Calculated properties

Calculations on KNi2Se2 (I4/mmm) with vdW-DF-cx yield a formation energy of -0.53 eV/atom. Calculations on Ti2Si2MoC5 (P3m1) (P3m1 order with 12% unlike pairs) with BLYP yield a density of states within about 0.4 eV of the Fermi level of 0.334 states/eV per atom. Calculations on Sr2SH2 (P-3m1) with vdW-DF-cx yield an elastic constant C13 of 27.16 GPa, an elastic constant C33 of 79.92 GPa, an elastic constant C44 of 32.50 GPa, a Poisson's ratio (Hill average) of 0.226, a longitudinal speed of sound in a polycrystal of 4.942 km/s and a transverse speed of sound in a polycrystal of 2.942 km/s. With PET-MAD-S 1.6 (machine-learned potential), we obtain for calcium orthostannate (Ca2SnO4) (Pbam) (+3% biaxial strain in the (001) plane) a volume of 13.6 Å³/atom. When unstrained Ca2SnO4 (Pbam) is measured, the volume is 13.02 Å³/atom (diffraction). With r2SCAN, we obtain for Hf3ScP4 (P3m1) a formation energy of -1.50 eV/atom. Calculations on Mn2CuAl5 (Amm2) with HSE06 yield a density of states within about 0.4 eV of the Fermi level of 0.283 states/eV per atom, a spin polarisation near the Fermi level of -13.23 % and a largest spin moment on one atom of 3.421 μB. With HSE06, we obtain for Ti2P2O9 (P21/c) (+0.8% uniaxial strain along [010]) a calculated band gap of 4.77 eV. With LDA, we obtain for HfZrSbP (P-6m2) a density of states within about 0.2 eV of the Fermi level of 0.217 states/eV per atom. With HSE06+D3(BJ), we obtain for C5H5N3O (P-1) (at 2 GPa) a calculated band gap of 3.52 eV. Calculations on BaFeS2O8 (P-3m1) with MS-PBEl yield a largest spin moment on one atom of 3.703 μB. Calculations on C6H23N3NiO7Se (P-1) with vdW-DF-cx yield a largest spin moment on one atom of 1.543 μB. Calculations on Co2Al3 (P-3m1) (+2% biaxial strain in the (11-20) plane) with rSCAN yield a density of states within about 0.2 eV of the Fermi level of 0.787 states/eV per atom. With LDA, we obtain for Co5Ni (Cmmm) (+1.6% uniaxial strain along [100]) a net magnetic moment of 1.42 μB/atom. With r2SCAN, we obtain for 18R-zinc sulfide (R3m) a reflectance at 589 nm of 18.18 %, a refractive index at 589 nm of 2.487, a refractive index at 193 nm of 3.160 and an extinction coefficient at 193 nm of 1.994. As measured, ZnS (cubic, F-43m) has a refractive index of 2.35 (at 633 nm, bulk). With r2SCAN+D3(BJ), we obtain for SiP2O6F2 (P-3) (-0.75% biaxial strain in the (0001) plane) a calculated smallest direct gap of 7.572 eV. With LDA, we obtain for MgZnC (P-43m) a mean electron effective mass of 0.57 m_e.